Simulation summary

Compound	Symmetry	Case	Method	Remark	Result	expt.
TiRuV4W2O20	Pm, #6	-1.2% uniaxial deformation along [001]	PET-OMAD-S (machine-learned potential)	-	strain energy per atom 0.728 meV per atom; uniaxial stress (tension positive) -1.202 GPa	-
CuGaO2	P3m1, #156	pressurized to 4 GPa	SevenNet-l3i5 (machine-learned potential)	-	cell volume per atom 11.9 Å³ per atom	CuGaO2 (R-3m) at ambient pressure: volume 11.32 Å³/atom (diffraction)
HfNbC2	P-6m2, #187	keeping the TiNbC2 lattice	DFT-PBE	-	electronic density of states near the Fermi level (within about 0.2 eV) 0.619 states/eV per atom; Fermi velocity averaged over the Fermi surface 3.268 10⁵ m/s	-
Co3Cu	P4/mmm, #123	-	EAM (force field)	-	lowest optical-branch frequency at the BZ center (negative for an imaginary mode) 137.6 cm-1	-
Cu6AlBi	Pmm2, #25	-	PET-OMat-S (machine-learned potential)	-	cell volume per atom 14.4 Å³ per atom	-
Rb2PdCl4	P4/mmm	+2.4% biaxial strain in the (001) plane, other dimensions held	DFT-PBE	-	average nearest-neighbor distance 2.664 angstrom; shortest Pd–X distance (X in the first shell) 2.339 angstrom; d_max from Pd to its first coordination shell 2.339 angstrom	-
Pb2HfTiO6	P4/mmm	-	DFT-PBE	-	heat of formation -2.39 eV atom⁻¹	-
Fe2Pd3Ag3	P4mm, #99	-	SevenNet-l3i5 (machine-learned potential)	-	bulk modulus 118 GPa	-
cotunnite-type CaF2	-	-2% uniaxial deformation along [010]	PBEsol+D3(BJ)	-	reciprocal of the direction-averaged inverse hole effective mass 2.198 m0	-
Ni5AuSn2	Amm2	-	DFT-PBEsol	-	heat of formation -0.16 eV atom⁻¹	-
ordered Ge0.5Si0.5O2	I-4, #82	keeping the SnSiO4 lattice	DFT-PBE	-	reciprocal of the direction-averaged inverse hole effective mass 3.767 m0	-
In4Se3S	P3m1	-1% biaxial strain in the (0001) plane	MACE-MPA-0+D3(BJ) (machine-learned potential)	-	strain energy per atom 1.773 meV per atom; mean in-plane stress (negative in compression) -0.975 GPa	-
Pt3Fe	Pm-3m	on the lattice of Ni3Fe	DFT-PBEsol	-	total magnetic moment per atom 0.81 μB per atom	unstrained Fe0.25Pt0.75 (alloy, Fm-3m): saturation moment per atom 0.94 μB (4.2 K, magnetization)
Ge3C	P3m1, #156	[1-100], [0001] shear strain component = +3%	DFT-PBE	-	electronic density of states near the Fermi level (within about 0.2 eV) 0.168 states/eV per atom	-
Fe2Ni	I4/mmm	at 3 GPa	WC	-	electronic density of states near the Fermi level (within about 0.2 eV) 0.758 states/eV per atom; Fermi velocity averaged over the Fermi surface 3.752 10⁵ m/s; spin polarization near the Fermi level -27.22 %; largest single-site spin moment (m_max) 2.468 Bohr magnetons	-
rock-salt InN	Fm-3m, #225	-	AM05	-	bulk modulus 178 GPa	bulk modulus 170 GPa
CrSb	P63/mmc, #194	keeping the TiSb lattice	DFT-PBEsol	-	electronic density of states near the Fermi level (within about 0.2 eV) 0.602 states/eV per atom; spin polarization near the Fermi level 63.68 %; largest single-site spin moment (m_max) 2.882 Bohr magnetons	unstrained CrSb (hexagonal, P63/mmc): ordered moment 2.7 μB (for Cr, neutron diffraction)
ordered Hf0.75Ti0.25Se2	-	2D form, +1% in-plane uniaxial strain perpendicular to the shortest lattice vector, other dimensions fixed	DFT-HSE06	-	ionization potential (IP) 5.98 eV	-
Fe3Co	R-3m	+0.5% uniaxial strain along [11-20]	PET-OMat-S (machine-learned potential)	-	cell volume per atom 10.7 Å³ per atom	-
LiAg2H6	P321	-3% biaxial strain in the (10-10) plane	DFT (LDA)	-	cell volume per atom 8.2 Å³ per atom	-
YInGa2N4	I-4, #82	-	PET-OMat-S+D3(BJ) (machine-learned potential)	-	bulk modulus 140 GPa	-
Pd2LiAg3H4	Amm2, #38	-	DFT-PBEsol	-	mass density 8.565 g/cc; average nearest-neighbor distance 1.849 angstrom; unit cell dimension a 4.393 angstrom; b 4.378 angstrom; lattice constant c 11.04 angstrom; mean bond length between the Pd site and its 2 nearest neighbours 1.712 angstrom	-
Pb2Si4As3P3	-	sheet	DFT (LDA)	doubtful	ionization potential (IP) 5.30 eV	-
Ni3Cu3Sn2	Amm2, #38	(001) biaxial strain, ε = -1.5%	PET-OMat-S (machine-learned potential)	-	strain energy per atom 3.446 meV per atom; mean in-plane stress (negative in compression) -2.721 GPa	-
ordered In0.75Ga0.25P	P-43m, #215	-	DFT-PBE	-	calculated band gap Eg 0.87 eV	In0.75Ga0.25P (P63mc): band gap 1.6 eV (nanostructure, 10 K, photoluminescence assigned to band-to-band emission)
defect chalcopyrite HgGa2Se4	-	-	PBE+D3(BJ)	-	calculated band gap Eg 1.00 eV	band gap 1.95 eV (defect chalcopyrite, 298 K)
Cu2O	Pn-3m	-	DFT-PBEsol	-	unit cell dimension a 4.220 angstrom; mass density 6.322 g/cc; average nearest-neighbor distance 1.827 angstrom	a = 4.26 Å (cubic), density 6 g/cm³ (cubic)
BaSrTi2O6	Imm2, #44	(001) in-plane biaxial strain of +1.5%, no out-of-plane cell relaxation	rigid-ion Morse (force field)	doubtful	strain energy per atom 6.759 meV per atom; mean in-plane stress (negative in compression) 5.588 GPa	-
NiTe	-	sheet	DFT-PBEsol	-	average nearest-neighbor distance 2.482 angstrom; thickness between the outermost atoms 3.586 angstrom; unit cell dimension a 3.212 angstrom; b 3.805 angstrom; mean bond length between the Ni site and its 8 nearest neighbours 2.521 angstrom	-
CoPtCu6	P-6m2	-	DFT-PBEsol	-	heat of formation 0.06 eV atom⁻¹	-
RbCdCl3	P63mc, #186	-	PET-OMAD-S+D3(BJ) (machine-learned potential)	-	cell volume per atom 26.5 Å³ per atom	RbCdCl3 (Pnma): volume 26.90 Å³/atom (diffraction)
AlBN2	P-6m2, #187	pressurized to 3 GPa	PBE+D3(BJ)	without LO-TO splitting	top zone-centre optical mode 1250 cm-1	-